First-principles data

Compound & Space group & System & Theory & Result & experiment \\
\hline
Cd2Zn3Se3S2 & Cmc2_1, no. 36 & start: r²SCAN & GW (G₀W₀@r2SCAN) & calculated band gap 2.55 eV & - \\
FeSi-type RhSi & - & interstitial hydrogen & r²SCAN & binding energy of one added H atom -1.32 eV; volume that one added H atom takes up 3.4 Å³; change of the cell's net moment with one H atom added 0.00 μB & - \\
Sn4SbTe2 & R-3m & - & r²SCAN & density 5.89 g/cm³; energy above competing phases 35 meV/atom; cohesive energy 3.00 eV/atom; states at Fermi level 0.15 per eV per atom & - \\
GaSn2Bi & I-42d, no. 122 & (001)-oriented surface & r2SCAN+rVV10 & surface energy 0.62 J/m2 & - \\
β-Ga2O3 & C2/m & - & r²SCAN & shear modulus 80 GPa; Young's modulus 208 GPa & shear modulus 79.9 GPa (single crystal, resonant ultrasound spectroscopy), Young's modulus 209.3 GPa (single crystal, resonant ultrasound spectroscopy) \\
RaPb2TeSe2 & P-3m1 & (01-12) surface & r²SCAN & surface energy 0.23 J/m2 & - \\
SrMg2B30C6N24 & P-3 & - & r²SCAN & formation energy -1.00 eV/atom & - \\
Mg4Mo2O9 & C2/c, no. 15 & - & r2SCAN+U & density 4.50 g/cm³ & - \\
K8Sr8PbSn7HCl38F & P1 & - & r²SCAN & formation energy -2.06 eV/atom & - \\
TlYW2O8 & C2/c & - & r2SCAN+rVV10 & net magnetic moment 0.00 μB/atom & - \\
Zn2Be3Te5 & P2_1, no. 4 & (10-3)-oriented surface & r²SCAN & surface energy 0.34 J/m2 & - \\
LiMgMnIn13GaAs16 & C2, no. 5 & (10-1)-oriented surface & r2SCAN+rVV10 & surface energy 0.71 J/m2 & - \\
Mn3Co & P4/mmm, no. 123 & (101)-oriented surface & r²SCAN & surface energy 2.17 J/m2 & - \\
Li3YSb2 & P-3m1, no. 164 & (0001)-oriented surface & r2SCAN+rVV10 & ionization energy 3.17 eV & - \\
NiAsP & Cc, no. 9 & - & HSE & calculated least direct gap 1.50 eV; calculated band gap with spin-orbit coupling 1.18 eV & - \\
Ba2YAlO5 & P2_1/m, no. 11 & site: Ba & r2SCAN+U ΔSCF, scaled to measurement & estimated energy of Ce³⁺'s lowest 4f-5d absorption 3.33 eV & - \\